crystal & space group & system & functional & remark & result & measured \\
\hline
tetragonal As$_2$OTe$_2$ & P4/nmm & under 2 GPa pressure & PBE+D3 & doubtful & density of states within about 0.2 eV of the Fermi level 0.140 states/eV per atom & - \\
trigonal Mg$_6$Se$_5$Te & P3m1 & - & r²SCAN & - & energy of formation -1.39 eV per atom & - \\
rhombohedral ordered InTe$_{0.5}$Se$_{0.5}$ & R3m & - & PBE+D3(BJ) & - & lowest optical phonon at the zone centre (negative if imaginary) 34.34 cm⁻¹ & - \\
tetragonal ordered AlP$_{0.2}$As$_{0.8}$ & I-4 & under biaxial strain of -4.5% in the (001) plane & HSE06@PBE & - & calculated band gap 1.71 eV & - \\
orthorhombic BaZrTe$_6$ & Amm2 & under biaxial strain of +0.75% in the (001) plane & PBE+D3(BJ) & - & lattice constant a 4.332 Å; lattice constant b 4.347 Å; lattice constant c 25.93 Å; density 6.761 g/cm³; mean distance to the nearest neighbour 3.095 Å; shortest distance from Zr to its first shell of neighbours 2.927 Å & - \\
Fe5Co3Pt2 & P4/mmm & -1% biaxial strain in the (001) plane & MACE-MPA-0 (machine-learned potential) & - & energy relative to the unstrained cell 1.292 meV/atom; mean in-plane stress, positive in tension -1.660 GPa & - \\
Sc2O3 & R-3c & +1% uniaxial strain along [0001] & GGA-PBEsol & - & static permittivity 20.7 & unstrained Sc2O3 (phase not stated): static permittivity 14 (single crystal, 298 K, 50 Hz to 50 kHz) \\
alpha-gallium & - & - & GGA-PBEsol & - & density of states within about 0.2 eV of the Fermi level 0.208 states/eV per atom; energy relative to the I-43d structure 6.67 meV/atom & - \\
stishovite (SiO2) & P42/mnm & - & GGA-PBE & - & calculated band gap 5.16 eV & optical gap 8.75 eV (single crystal, 290 K, optical absorption threshold) \\
perovskite KZnF3 & Pm-3m & -0.75% uniaxial strain along [001] & PET-OMat-S (machine-learned potential) & - & volume 14.0 Å³ per atom & unstrained KZnF3 (Pm-3m): volume 13.29 Å³/atom (diffraction) \\
orthorhombic WTiSi$_2$ & Imm2 & - & GGA-PBEsol & - & density of states within about 0.2 eV of the Fermi level 0.363 states/eV per atom; mean Fermi velocity 5.239 10⁵ m/s & - \\
tetragonal HfAgGa$_2$ & P4/mmm & under biaxial strain of +3% in the (001) plane & r²SCAN & - & volume 17.6 Å³ per atom & - \\
tetragonal HfTa$_2$Nb$_2$N$_5$ & I4mm & (001) biaxial strain, ε$_∥$ = +1.6%, ε$_⊥$ = 0 & GGA-PBEsol & doubtful & density of states within about 0.2 eV of the Fermi level 0.386 states/eV per atom; energy relative to the unstrained cell 14.19 meV/atom & - \\
tetragonal MnAuSb & P4/nmm & keeping the LiAuSb lattice & r²SCAN+rVV10 & - & density of states at the Fermi level 0.698 states/eV per atom; spin polarisation near the Fermi level -50.33 %; largest spin moment on one atom 4.111 μB & unstrained MnAuSb (F-43m): ordered moment 4.2 μB (for Mn) \\
tetragonal ordered Mg$_{0.4}$Zn$_{0.6}$O & I-4m2 & - & DFT-LDA & - & volume 11.6 Å³ per atom & - \\
orthorhombic ordered PbZr$_{0.5}$Ti$_{0.5}$O$_3$ & Pmm2 & - & HSE & - & calculated band gap 3.57 eV & - \\
rhombohedral ordered LiTa$_{0.5}$Nb$_{0.5}$O$_3$ & R-3 & under biaxial strain of -0.8% in the (0001) plane & SevenNet-l3i5 (machine-learned potential) & - & energy relative to the unstrained cell 1.004 meV/atom; mean in-plane stress, positive in tension -1.830 GPa & - \\
tetragonal ordered Ge$_{0.2}$Sn$_{0.8}$S$_{0.4}$Te$_{0.6}$ & I4mm & - & PET-MAD-S 1.6 (machine-learned potential) & - & energy of formation -0.24 eV per atom & - \\
fcc lanthanum trihydride & - & ε_[110] = -0.5%, uniaxial & MACE-MPA-0 (machine-learned potential) & - & volume 10.8 Å³ per atom & - \\
monoclinic Sr$_2$Pd$_2$Zn & C2/c & - & MACE-MPA-0 (machine-learned potential) & - & energy of formation -0.61 eV per atom & - \\
hexagonal Y$_3$CH$_5$ & P-62m & - & SevenNet-l3i5 (machine-learned potential) & without LO-TO splitting & top optical phonon 1401 cm⁻¹ & - \\
B2 TaW & - & - & EAM (force field) & - & volume 16.8 Å³ per atom & - \\
orthorhombic Hf$_2$TiSiO$_8$ & Cmm2 & - & GGA-PBE & - & hole mass (harmonic mean over directions) 2.411 m_e & - \\
tetragonal HfNiZn$_5$ & P4/mmm & - & MACE-MPA-0 (machine-learned potential) & - & energy of formation -0.19 eV per atom & - \\
orthorhombic NbTi$_3$Si$_8$ & Pmm2 & - & RPBE & - & density of states within about 0.4 eV of the Fermi level 0.356 states/eV per atom & - \\
tetragonal SrRu$_2$As$_2$ & I4/mmm & - & PET-OMAD-S (machine-learned potential) & - & lowest optical phonon at the zone centre (negative if imaginary) 105.7 cm⁻¹ & - \\
monoclinic ordered In$_{0.4}$Ga$_{0.6}$N & C2 & ε_[010] = -3%, uniaxial & GGA-PBEsol & doubtful & mean transverse strain 1.158 % & - \\
cubic BaSrTiSnO$_6$ & F-43m & under biaxial strain of -1.5% in the (001) plane & DFT-LDA & - & calculated smallest direct gap 3.315 eV & - \\
orthorhombic Mg$_2$CrSeO$_8$ & Amm2 & - & GGA-PBEsol & - & volume 12.1 Å³ per atom & - \\
trigonal ordered CdS$_{0.75}$Se$_{0.25}$ & P3m1 & - & GGA-PBE & - & energy of formation -0.63 eV per atom & - \\
Sc3SbTe6 & R3m & - & r²SCAN+D3(BJ) & - & calculated band gap 0.25 eV & - \\
hexagonal Ta$_2$Sn & P6$_3$/mmc & - & GGA-PBE & - & density 13.85 g/cm³; mean distance to the nearest neighbour 2.810 Å; lattice constant a 4.842 Å; lattice constant c 5.677 Å; mean distance from the Sn site to its 11 nearest neighbours 2.988 Å & - \\